First-principles data

Sr3Al2Si2 (Immm) was studied in DFT (PBEsol), where its calculated band gap E_g equals 0.00 eV.
InSc2N3 (I-4m2) was studied in DFT (PBE), where its calculated band gap E_g equals 1.81 eV.
antiperovskite Ca3NBi was studied in DFT (PBE), where its calculated band gap E_g equals 0.40 eV.
Within DFT (PBE), wurtzite cadmium(II) sulfide (P63mc, #186) is found to have a calculated band gap E_g of 1.24 eV. When it is measured, the band gap is 2.4 eV (greenockite).
rock salt titanium monocarbide (under 3 GPa pressure) was studied in AM05, where its calculated band gap E_g equals 0.00 eV.
Within AM05, KF (Fm-3m) (at 5 GPa) is found to have a calculated band gap E_g of 6.81 eV. As measured, KF (Fm-3m) at ambient pressure has a band gap of 10.8 eV.
Within GLLB-SC, SrCAs2 (R-3m, #166) is found to have a calculated band gap E_g of 1.52 eV.
TiRuIrAl (F-43m, #216) was studied in DFT-LDA, where its calculated band gap E_g equals 0.00 eV.
Within HSE06@PBE, wurtzite MgTe (P63mc) is found to have a calculated band gap E_g of 3.28 eV. As measured, MgTe (P63mc) has a band gap of 3.49 eV (β, wurtzite, direct).
Within HSE06@PBE, rock salt strontium monoselenide (Fm-3m, #225) is found to have a calculated band gap E_g of 3.09 eV. As measured, it has an optical gap of 3.73 eV (NaCl type, 300 K, absorption edge).
Ga2Al2P3As (P3m1) was studied in LAK, where its calculated band gap E_g equals 2.11 eV.
ordered InP0.75As0.25 (R3m, #160) was studied in DFT (PBEsol), where its calculated band gap E_g equals 0.20 eV.